ScGaN2 (space group P3m1) was studied in HSE06, where its computed smallest direct gap equals 3.563 eV. wurtzite zinc oxide (space group P6₃mc) was studied in GW (G0W0 from PBE), where its computed smallest direct gap equals 1.837 eV. Experimentally, ZnO (P63mc) has a band gap of 3.2 eV (300 K). Within HSE06@PBE, cesium silver indium chloride double perovskite (space group Fm3̄m) is found to have a computed smallest direct gap of 2.256 eV. zinc-blende cadmium telluride (space group F4̄3m) (+1.5% (001) biaxial strain) was studied in GW (G0W0 from PBE), where its computed smallest direct gap equals 1.272 eV. Measurements on unstrained CdTe (F-43m) find a band gap of 1.44 eV (298 K). Within PBE0, w-boron nitride (space group P6₃mc) is found to have a computed smallest direct gap of 10.73 eV. As measured, BN (hexagonal (layered), P63/mmc) has a smallest direct gap of 6.42 eV (film, 300 K, photocurrent excitation spectroscopy). MgO (space group Fm-3m) was studied in GW (G0W0 from PBE), where its computed smallest direct gap equals 7.169 eV. As measured, it has a band gap of 7.8 eV (direct). zinc silicon nitride (ZnSiN₂) (space group R3̄m) was studied in PBEsol, where its computed smallest direct gap equals 2.809 eV. Within PBE0, zinc-blende aluminum arsenide (+1% axial strain in the [001] direction) is found to have a computed smallest direct gap of 3.486 eV. When unstrained AlAs (zinc blende, F-43m) is measured, the smallest direct gap is 3.03 eV (300 K).